First-principles data

- (001)-oriented monoclinic GaBiO3 surface (C2/m, monoclinic), 6.9 Å thick film: MACE-MPA-0+D3(BJ) (machine-learned potential) γ_surf 0.68 J/m^2
- SnS2 (Pa-3), (110) surface, 6.8 Å film: HSE06 ionisation energy 5.89 eV; vs measured: SnS2 (P-3m1): ionisation energy = 6.54 eV
- trigonal TiS2 (P-3m1, trigonal), 2D slab, 1L: RPBE workfunction 5.61 eV
- cubic Ni2MnSi (Fm-3m, cubic): PBE average volume per atom 11.5 Å³ per atom
- zinc-blende GaSb (F-43m), (110) surface, 10.8 Å film: r²SCAN mean nearest-neighbour (NN) spacing 2.642 Å, film thickness t from the outermost nuclear positions 9.195 Å, shortest nearest-neighbor distance 2.622 Å
- TiZrSi2, (100) slab, thickness ≈ 10 Å, indices referred to the ordered cell, Hf substituted for the outermost Zr: r²SCAN workfunction 3.72 eV
- rhombohedral SnSb2Te4 (R-3m, rhombohedral), 2D slab, 2 layers thick: rev-vdW-DF2 cleaving energy 0.34 J/m^2
- (10-10)-oriented trigonal Ta2HfO6 surface (P-3m1, trigonal), 12.6 Å thick film: SevenNet-0 (machine-learned potential) γ_surf 0.31 J/m^2
- (0001)-oriented hexagonal close-packed Pd surface, 9.1 Å thick film: PBEsol workfunction 5.39 eV; vs measured: Pd (Fm-3m): work function = 5.12 eV (given as minus the chemical potential of the bulk metal)
- monoclinic SnSi3CGe3 (Pm, monoclinic), point defect As_Ge (next to 2 Si and 2 Sn), As doping level: 16.7%: LDA density of electronic states g(E) within roughly 0.4 eV on either side of the Fermi level 0.162 states/eV per atom
- rhombohedral In2NAs (R3m, rhombohedral), point defect Cd_In (3-fold site), 1 out of 14: PBEsol substitutional energy 0.26 eV
- (001)-oriented orthorhombic Bi2Ca surface (Cmcm, orthorhombic), 11.3 Å thick film: PBEsol workfunction 3.83 eV
- rock-salt InN (Fm-3m), O substituting for N, 1 in 16: PBEsol cell length a 4.658 Å, average bond length at the dopant site (6 nearest neighbors) 2.371 Å, ΔV_atom/V_atom 1.158 %
- In, (001) slab, approximately 9 Å thick: r²SCAN workfunction 4.07 eV
- cubic In3Mg (Pm-3m, cubic), point defect Li_Mg, 1 out of 8: PBE cell length a 4.655 Å, average bond length at the dopant site (12 nearest neighbors) 3.275 Å, ΔV_atom/V_atom -0.383 %
- rhombohedral Ga3InMg2O8 (R-3m, rhombohedral): SevenNet-l3i5 (machine-learned potential) average volume per atom 11.4 Å³ per atom
- ferroelectric TaLiO3: r²SCAN enthalpy of formation -2.95 eV/atom; vs measured: formation enthalpy = -1416 kJ/mol, or -2.935 eV/atom (rhombohedral, powder, 298 K, oxide melt solution calorimetry with thermochemical cycle)
- orthorhombic TaScBa2O6 (Amm2, orthorhombic), point defect N_O (next to 2 Ta), 1 out of 18: PBE cell length a 8.391 Å, lattice constant b 5.884 Å, unit-cell edge length c 5.890 Å, average bond length at the dopant site (2 nearest neighbors) 2.022 Å, ΔV_atom/V_atom 0.097 %
- orthorhombic MoNb2Si6 (C222, orthorhombic), neutral point defect V_Nb, 36 atoms per supercell: PBEsol density of electronic states g(E) within roughly 0.4 eV on either side of the Fermi level 0.307 states/eV per atom
- (110)-oriented rock-salt PbSe surface, 4.4 Å thick film: r²SCAN ionisation energy 4.99 eV
- (10-10)-oriented omega-Ti surface, 14.5 Å thick film: rev-vdW-DF2 density of electronic states g(E) within roughly 0.2 eV on either side of the Fermi level 1.212 states/eV per atom
- β-BiI (C2/m, monoclinic), point defect As_Bi (3-fold site), 1 out of 12: PBEsol+D3(BJ) (remark: doubtful: it includes the strain energy of another functional's geometry) substitutional energy 0.11 eV
- (0001)-oriented trigonal Sc2O3 surface (P-3m1, trigonal), 5.5 Å thick film: PBEsol γ_surf 0.62 J/m^2
- InAl2P3 (I-4m2), (100) surface, 5.9 Å film: optB88-vdW (remark: doubtful: it includes the strain energy of another functional's geometry) γ_surf 1.04 J/m^2
- monoclinic Pd2Ni3Co2Fe (Pm, monoclinic): MACE-MPA-0 (machine-learned potential) incompressibility 183 GPa
- cubic Cd3ZnTe4 (P-43m, cubic), neutral point defect Li_i, pure-element reservoirs, 32-atom supercell: LDA (remark: doubtful) formation enthalpy -0.14 eV
- LaS (I4/mmm): r²SCAN density of electronic states g(E) within roughly 0.4 eV on either side of the Fermi level 0.507 states/eV per atom, max. Γ phonon freq. (computed cell) 258.5 cm-1
- trigonal Mg2H2O3 (P-3m1, trigonal), point defect F_O (6-fold site), 1 out of 12: r2SCAN+D3(BJ) cell length a 3.064 Å, unit-cell edge length c 8.796 Å, average bond length at the dopant site (6 nearest neighbors) 2.251 Å, ΔV_atom/V_atom 24.34 %
- AgAlSeTe (Cc), (010) surface, 13.2 Å film: HSE06@PBE calculated band gap 2.29 eV
- (001)-oriented monoclinic NiAs2 surface (C2/c, monoclinic), 13.1 Å thick film: PBEsol mean nearest-neighbour (NN) spacing 2.282 Å, film thickness t from the outermost nuclear positions 11.76 Å, shortest nearest-neighbor distance 2.226 Å
- Ti2TaCo3 (Cm), Nb substituting for Ta (11-fold site), 16.7% Nb: r2SCAN+rVV10 density of electronic states g(E) within roughly 0.4 eV on either side of the Fermi level 0.888 states/eV per atom
- orthorhombic NbCr5C6 (Pmmm, orthorhombic): PET-OMat-S (machine-learned potential) incompressibility 235 GPa